Calculated properties

According to HSEsol, KLuW₂O₈ (potassium lutetium double tungstate) (C2/c, #15) has an enthalpy of formation of -2.63 eV/atom.
According to rev-vdW-DF2, Ca₄GdO(BO₃)₃ (calcium gadolinium oxoborate) (Cm, #8) has an enthalpy of formation of -3.15 eV/atom.
According to HSEsol, BaSn₂S₅ (Pccn, #56) has an enthalpy of formation of -0.97 eV/atom.
According to PBEsol, NaInTe₂ (I4/mcm, #140) has an enthalpy of formation of -0.56 eV/atom.
According to BEEF-vdW, with its ensemble's spread, dolerophanite (copper(II) oxysulfate) has an enthalpy of formation of -0.89 eV/atom. In experiments on it, the formation enthalpy is -223.8 kcal/mol (single crystal, 298 K).
At the PBE+D3 level, L12 LaPd₃ (Pm3̄m, #221) shows an enthalpy of formation of -0.80 eV/atom.
At the HSE06 level, EuZnGeS₄ (Fddd, #70) shows an enthalpy of formation of -1.08 eV/atom.
At the vdW-DF-cx level, tetragonal lead(II) titanate (P4mm, #99) shows an enthalpy of formation of -2.44 eV/atom. Measurements on it find a formation enthalpy of -1198.7 kJ/mol (macedonite, 298.15 K).
According to vdW-DF2, NdN (Fm-3m) has an enthalpy of formation of -1.48 eV/atom. Measurements on it find a formation enthalpy of -73 kcal/mol (NaCl type).
According to PBEsol, cubic Laves phase LuAl2 (Fd-3m) has an enthalpy of formation of -0.49 eV/atom.
According to r²SCAN0, CsCl-type YIr has an enthalpy of formation of -1.00 eV/atom. Measurements on it find a formation enthalpy of -132 kJ/mol (powder, direct synthesis calorimetry at 1473 K).
At the HSE06 level, BiSeI (bismuth selenide iodide) (Pnma, #62) shows an enthalpy of formation of -0.45 eV/atom. Experimentally, it has a formation enthalpy of -27.2 kcal/mol, or -0.393 eV/atom (vapour pressure measurement).